scandium gallium oxide ScGa3O6 (R3) | SevenNet-l3i5 (machine-learned potential) | Voigt–Reuss–Hill shear modulus 73.39 GPa | isotropic Young's modulus in the Voigt–Reuss–Hill (VRH) scheme 194.2 GPa | C11 315.1 GPa | C12 156.7 GPa | C13 110.3 GPa | C33 272.4 GPa
rock-salt GeSe (Fm-3m) | PET-OMat-S (machine-learned potential) | Voigt–Reuss–Hill shear modulus 31.67 GPa | isotropic Young's modulus in the Voigt–Reuss–Hill (VRH) scheme 78.01 GPa | C11 136.6 GPa | C12 4.37 GPa | C44 18.39 GPa | VRH Poisson's ratio 0.232
Zr3W3Al2C4 (P-3m1) | DFT (PBE) | ρ 9.264 g/cm^3 | mean nearest-neighbour (NN) spacing 2.303 Å | a-axis length 3.149 Å | lattice constant c 19.35 Å | average first-shell bond length around the Zr site 2.280 Å
tetragonal perovskite SrRuO3 (I4/mcm), -1.6% biaxial strain in the (001) plane | DFT (PBEsol) | density of states N(E) averaged over approximately E_F ± 0.2 eV 0.541 states/eV per atom | spin polarisation in the vicinity of the Fermi level -15.25 % | maximum atom-resolved spin moment 0.832 μB | strain-induced change in total energy 6.301 meV per atom | direction-averaged in-plane stress σ_ip (positive for tension) -4.992 GPa [experiment: unstrained SrRuO3 (perovskite, Pnma): ordered moment 1.4 μB (for Ru, neutron diffraction)]
ScGaO3 (P63/mmc), -1% uniaxial strain along [0001] | MACE-MPA-0 (machine-learned potential) | average volume per atom 11 Å³/atom
ordered IrNiSi0.5Ge1.5 (Pm), at 16 GPa | DFT (PBEsol) | theoretical VBM–CBM gap 0.0 eV
HfZr3 (P63/mmc), +1.6% biaxial strain in the (0001) plane, other dimensions held | PET-OMAD-S (machine-learned potential) | strain-induced change in total energy 6.947 meV per atom | direction-averaged in-plane stress σ_ip (positive for tension) 3.062 GPa
cadmium cobalt oxide CdCoO2 (P-4m2), -1% uniaxial strain along [110] | DFT (PBE) | net spin moment 0.0 μB/atom
ordered Hf0.2Zr0.4Ti0.4N (I4/mmm), +1.2% biaxial strain in the (110) plane | revPBE | density of states N(E) averaged over approximately E_F ± 0.2 eV 0.415 states/eV per atom
ZrSiO4 (Pmc21) | DFT (PBE) | theoretical E_g (direct) 4.739 eV
wurtzite HgTe (P63mc) | PBEsol+D3(BJ) | theoretical VBM–CBM gap 0.0 eV [experiment: HgTe (zincblende, F-43m): band gap 0.0 eV (298 K, zero-gap, direct)]
wurtzite BeO (P63mc), +1.6% biaxial strain in the (10-10) plane | DFT (PBEsol) | average volume per atom 7 Å³/atom [experiment: unstrained BeO (P63mc): volume 6.90 Å³/atom (diffraction)]
K2Li8TaNbO10 (P1) | optB88-vdW (remark: doubtful) | CBM effective mass 6.67 m₀
bismuth vanadium telluride BiVTe4 (Cmmm), at 0.5 GPa | SevenNet-l3i5 (machine-learned potential) | average volume per atom 34 Å³/atom
ScBN2 (C2/m) | SevenNet-l3i5 (machine-learned potential) | heat of formation -0.8 eV/atom
LiH2OCl (Cmcm) | PET-OMat-S (machine-learned potential) (remark: without LO-TO splitting) | maximum zone-center phonon frequency (no LO-TO splitting) 3399 cm^-1
Mo2N (I41/amd), +1.2% biaxial strain in the (001) plane | DFT (LDA) | density of states N(E) averaged over approximately E_F ± 0.2 eV 0.677 states/eV per atom
ordered Cd0.5Hg0.5Se (P-4m2) | hybrid DFT (HSE06) | theoretical E_g (direct) 0.763 eV
MoSSe (P-6m2), +2.25% shear strain between [1-100] and [0001] | WC | theoretical VBM–CBM gap 0.7 eV [experiment: MoSSe (Janus 1H monolayer, P3m1): optical gap 1.75 eV (monolayer, 77 K, photoluminescence)]
NaBi (P4/mmm), at 1 GPa | DFT (r2SCAN) (remark: without LO-TO splitting) | maximum zone-center phonon frequency (no LO-TO splitting) 176 cm^-1
tungsten molybdenum chromium nitride W3MoCrN5 (P3m1) | DFT (PBEsol) (remark: doubtful) | maximum atom-resolved spin moment 0.552 μB
Ni3AsO4F3 (R3) | PBE+U | maximum atom-resolved spin moment 1.820 μB
RuCo2Cu (C2/m), +2.4% uniaxial strain along [010] | SevenNet-0 (machine-learned potential) (remark: not the ground state) | strain-induced change in total energy 2.440 meV per atom | uniaxial stress (tension positive) 2.668 GPa
rock salt GeS (Fm-3m) | DFT (r2SCAN) | average volume per atom 20 Å³/atom [experiment: GeS (Pnma): volume 20.48 Å³/atom (diffraction)]